## Ti$_3$W$_3$Al$_2$ [R32]
r2SCAN meta-GGA results
density of states within about 0.2 eV of the Fermi energy: 1.016 states/eV per atom
polycrystalline shear modulus in the Voigt-Reuss-Hill approximation: 71.11 GPa
VRH-averaged elastic modulus E: 188.6 GPa
single-crystal elastic constant C11: 272.1 GPa
single-crystal elastic constant C12: 131.8 GPa
single-crystal elastic constant C13: 135.2 GPa

## hcp hafnium metal
LAK results
density of states within about 0.2 eV of the Fermi energy: 0.602 states/eV per atom
mean Fermi speed: 5.085 10⁵ m/s

## TaRuRhCu [P4mm]
DFT (PBEsol) results
remark: without LO-TO splitting
highest optical phonon frequency at Γ: 233 1/cm

## Pb2TeSe [P4/mmm]
DFT (PBEsol) results
remark: doubtful: the cell and its end members may not have kept one structure
mixing energy relative to PbSe and PbTe in the Fm$\bar{3}$m structure: 32.80 meV/atom

## AlB2-type scandium diboride, at 1.5 GPa
DFT (PBEsol) results
density of states within about 0.2 eV of the Fermi energy: 0.305 states/eV per atom
mean Fermi speed: 6.085 10⁵ m/s
free-carrier plasma energy averaged over all directions: 5.692 eV
basal-plane Drude plasma energy ħω_p: 5.824 eV
c-axis unscreened plasma energy: 5.417 eV
direction-averaged ρλ: 9.615 10⁻¹⁶ Ω m²

## zinc-blende ZnTe, under biaxial strain of +1% in the (001) plane, other dimensions fixed
LAK results
m$_h$* (harmonic average over directions): 0.232 mₑ
total energy per atom referenced to zero strain: 1.948 meV/atom
average in-plane normal stress (+ tensile, − compressive): 0.790 GPa
expt.: unstrained ZnTe (F-43m): hole mass = 0.65 m_e (298 K)

## In [I4/mmm], +1% biaxial strain in the (001) plane
PET-OMAD-S (machine-learned potential) results
average volume per atom: 25.7 Å³ per atom
expt.: unstrained In (I4/mmm): volume = 26.02 Å³/atom (diffraction)

## 2H-aluminium nitride
PBE+D4 results
electron effective mass: 0.30 mₑ

## GaBP$_2$ [R3m], [11$\bar{2}$0] axis strained uniaxially by +4.5%
DFT (PBEsol) results
average Poisson strain: -0.814 %

## O3-NaRhO2 [R-3m], +3% biaxial strain in the (0001) plane
DFT (PBEsol) results
bulk elastic modulus: 109 GPa

## YAuSn [P6$_3$mc]
r2SCAN meta-GGA results
product of resistivity and electron mean free path along the c direction: 157.3 10⁻¹⁶ Ω m²

## ordered Zr$_{0.25}$Ti$_{0.75}$N [Pm$\bar{3}$m]
PET-OMAD-S (machine-learned potential) results
average volume per atom: 10.0 Å³ per atom

## ordered Sn$_{0.125}$Si$_{0.875}$ [I$\bar{4}$2m], at the lattice parameters of GeSi$_7$
PBE0@PBE results
calculated bandgap energy: 1.48 eV

## Y2C [R-3m], -1.5% uniaxial strain along [0001]
DFT (PBE) results
average volume per atom: 22.8 Å³ per atom
expt.: unstrained Y2C (R-3m): volume = 22.71 Å³/atom (diffraction)

## half-Heusler lithium zinc arsenide [F$\bar{4}$3m]
PET-OMAD-S (machine-learned potential) results
bulk elastic modulus: 58 GPa

## AgIn$_3$ [P$\bar{6}$m2]
PBE+D3(BJ) results
remark: doubtful
mean Fermi speed: 10.80 10⁵ m/s